First-principles data

We ran r2SCAN on V_Ru^{0} (site 2 of 2) in Ru3NbO8 (Cmmm) (24-atom supercell, elemental reference states) (remark: doubtful: it includes the strain energy of another functional's geometry) and found that its E_f is 3.4 eV.

We ran LDA on the (10-10) face of MoTaN2 (P-3m1) (film thickness 4.9 Å) and found that its nearest-neighbor distance averaged over all atoms is 2.093 Å, its slab thickness d between the centres of the outermost atoms is 3.720 Å and its minimum nearest-neighbour distance is 2.080 Å.

When C substituting for N in WC-type VN (P-6m2) (25% C) is calculated with PBE (remark: doubtful), the mean density of states in a window of roughly ±0.4 eV centred on EF is 0.481 states/eV per atom.

When PtIrGeSi (Pmc21) is calculated with MACE-MPA-0 (machine-learned potential), the atomic volume is 16 Å³ per atom.

We ran RPBE on the (10-10) face of Fe2Cr (P-3m1) (film thickness 13.7 Å) (remark: doubtful) and found that its net spin moment is 1.3 μB per atom.

We ran PBEsol on AuSbTe2 (R3m) and found that its minimum optical phonon frequency ω_min at the Γ point (imaginary modes negative) is 76.44 cm-1.

We ran LDA on GaInNAs (R3m) and found that its atomic volume is 18 Å³ per atom.

When Al2Nb3Ti3C4 (P3m1) is calculated with PW91, the mean density of states in a window of roughly ±0.4 eV centred on EF is 0.353 states/eV per atom.

When the (100) face of Li3PS2Se2 (P-421m) (film thickness 15.4 Å) is calculated with HSE06@PBE, the ionisation energy is 6.6 eV.

When the (100) face of NiCoBaAs2 (I-4m2) (film thickness 8.1 Å) is calculated with PBEsol (remark: doubtful), the vacuum work function is 3.4 eV.

When the (110) face of bcc Mo (film thickness 19.8 Å) is calculated with PBE (remark: doubtful: it includes the strain energy of another functional's geometry), the surface energy γ is 3.0 J/m2. As measured, Mo (Im-3m) has a mean surface energy of 3 J/m².

We ran r2SCAN on Au (Fm-3m) and found that its ν (Hill average) is 0.443, its isotropic aggregate VP is 3.094 km/s, its transverse acoustic velocity vT in polycrystalline form is 0.990 km/s and its Debye characteristic temperature from elastic data is 129.1 K. In experiments on it, the Poisson's ratio is 0.42 (fcc), the longitudinal speed of sound is 3.104 km/s, the transverse speed of sound is 1.2 km/s (polycrystal, 295 K) and the Debye temperature is 162 K (calorimetric, limit T to 0 K).

When PbSn2GeSi4O16 (Cm) is calculated with PBE (remark: doubtful: it includes the strain energy of another functional's geometry), the mixing energy relative to SnGeSi2O8 and SnPbSi2O8 in the Pm structure is 6.904 meV/atom.

When the (001) surface of CoPtGeSi (P21) (11.0 Å film) is calculated with LDA, the vacuum work function is 5.4 eV.

When a sheet of alpha-GeSe (Pnma) (2 layers) is calculated with HSE06, the ionisation energy is 4.9 eV. In the lab, GeSe (orthorhombic (GeS-type, Pnma)) shows an ionisation energy of 5.47 eV (photoemission).

We ran PBE+D3(BJ) on BiTeI (P3m1) and found that its calculated minimum direct energy gap is 1.136 eV. Measurements on BiTeI (P-3m1) find a band gap of 0.38 eV.